rigid-ion Morse (force field) predicts that rhombohedral BaTiO3 (space group R3m) (remark: doubtful) has a mean atomic volume of 12.8 Å^3/atom. In the lab, BaTiO3 (R3m) shows a volume of 12.84 Å³/atom (diffraction).
revPBE+D3(BJ) predicts that Al2AsSb (space group R3m) (+2.4% biaxial strain parallel to (10-10)) has a minimum optical phonon frequency ω_min at the Γ point (imaginary modes negative) of 59.93 1/cm.
revPBE gives ScAlN2 (space group P3m1) a mean atomic volume of 12.8 Å^3/atom.
PET-MAD-S 1.6 (machine-learned potential) gives InAl5P6 (space group Pmm2) a minimum optical phonon frequency ω_min at the Γ point (imaginary modes negative) of 68.93 1/cm.
GGA-PBE gives MnCuTe2 (space group P-3m1) (remark: doubtful) a mean Fermi speed of 4.759 10⁵ m/s and a degree of spin polarisation around EF of 21.49 %.
LDA (VWN) gives Al2Te3 (space group P-3m1) a DOS near EF (about ±0.2 eV) of 0.355 states/eV per atom.
HSE06@PBE predicts that CdMg2ZnO4 (space group Amm2) (+2.4% biaxial strain parallel to (001)) has a calculated Eg of 3.00 eV.
r²SCAN predicts that ZrSiO4 (space group F-43m) has an E_form of -3.20 eV per atom. Experimentally, ZrSiO4 (zircon, I41/amd) has a formation enthalpy of -2033.4 kJ/mol (298 K).
vdW-DF predicts that MnFeCo3Ni3 (space group Pmm2) (at the lattice parameters of MnFePd3Ni3) has a DOS near EF (about ±0.2 eV) of 1.088 states/eV per atom, a degree of spin polarisation around EF of -62.53 % and a largest single-site spin moment (m_max) of 3.338 μ_B.
SevenNet-0 (machine-learned potential) gives MgCdSn2O6 (space group R3) (remark: without LO-TO splitting) an ω_max(Γ) of 583 1/cm.
GGA-PBEsol gives RbPbIClBr (space group Pmmm) a harmonic mean of the directional hole effective masses of 0.129 m0.
optB88-vdW gives L10 FePt (+1.5% biaxial strain parallel to (001)) (remark: without LO-TO splitting) an ω_max(Γ) of 213 1/cm.
PET-OMat-S (machine-learned potential) gives CrTiS4 (space group Cmmm) (remark: without LO-TO splitting) an ω_max(Γ) of 373 1/cm.
MACE-MPA-0 (machine-learned potential) predicts that Pt2Co2SiGe3 (space group Pm) has an E_form of -0.40 eV per atom.
r²SCAN predicts that InGa6AlN8 (space group Pm) (under biaxial strain of +1% in the (010) plane, other dimensions fixed) has a calculated Eg of 1.75 eV.
PET-MAD-S 1.6 (machine-learned potential) predicts that TaNb4P5 (space group P-6m2) (under biaxial strain of +2% in the (0001) plane, other dimensions fixed) has a strain energy of 13.99 meV/atom and an average in-plane stress (σxx + σyy)/2 (tensile > 0) of 6.822 GPa.
GGA-PBEsol gives CoNiSi4 (space group R-3m) (+3% biaxial strain parallel to (0001)) a DOS near EF (about ±0.2 eV) of 0.209 states/eV per atom and a strain energy of 24.41 meV/atom.
GGA-PBEsol predicts that TiTaSiGe (space group Pmmm) (-1.5% biaxial strain parallel to (001)) has a mean atomic volume of 15.3 Å^3/atom.
r²SCAN gives Sr2ZrRuO6 (space group I4/m) (+1.2% biaxial strain parallel to (001)) an out-of-plane strain ε⊥ for the (001) orientation of -0.707 %.
PBE+SOC gives a sheet of WMoS4 (remark: doubtful: it includes the strain energy of another functional's geometry) an E_form of -0.66 eV per atom.
GGA-PBEsol predicts that LaIn3 (space group Pm-3m) has a mass density of 7.709 g/cm^3, a mean distance to the closest neighbouring atom of 3.327 Å, a unit-cell parameter a of 4.704 Å and a mean bond length between the La site and its 12 nearest neighbours of 3.327 Å. Experimentally, it has a = 4.732 Å.
MACE-MPA-0 (machine-learned potential) predicts that 2H-SiGe has an incompressibility of 77 GPa.
GGA-PBE gives Ni3Sn3Sb (space group Cm) an E_form of -0.22 eV per atom.
r²SCAN gives Cs2PbSe3 (space group C2/m) a calculated Eg of 1.34 eV.